sodium azide (NaN3) (Immm) by DFT-HSE06 -> volume 16.4 Å³/atom
Mn2ZnAs2 (Cm) by DFT-r2SCAN -> net magnetic moment 0.00 μB/atom
Ca6Ge2Se3S5 (Pm) by DFT-r2SCAN -> mean electron effective mass 0.34 m_e
TaNbSn (Cmcm) by PBEsol, Reuss's bound at 300 K -> Reuss bulk modulus at 300 K by PBEsol 167.1 GPa
Tl2PtBr4 (I4/mmm) by DFT-HSE06 -> computed least direct gap 2.67 eV
CaMg5B4 (P-6m2) by DFT-r2SCAN -> formation energy -0.12 eV/atom
SrCu2As2 (I4/mmm) by DFT-r2SCAN -> computed band gap 0.00 eV; vs experiment: band gap = 0 eV (a metal, no gap)
CsGaSe2 (C2/c) by DFT-r2SCAN -> density 4.28 g/cm³, energy above competing phases 13 meV/atom, cohesive energy 3.31 eV/atom
corderoite (Hg3S2Cl2) (I2_13) by DFT-r2SCAN -> mean electron effective mass 0.38 m_e
RaThN2 (P6_3/mmc) by DFT-r2SCAN -> density 9.86 g/cm³, energy above competing phases -40 meV/atom, cohesive energy 5.53 eV/atom
Na8PdBi7Sb2 (P4/mmm) by r2SCAN+rVV10, for its lowest face -> surface energy 0.42 J/m², work function 3.59 eV
hexagonal GST-124, start: r²SCAN by derived from G0W0 from r2SCAN -> computed mismatch between the G0W0 gap and 0.8 eV 0.25 eV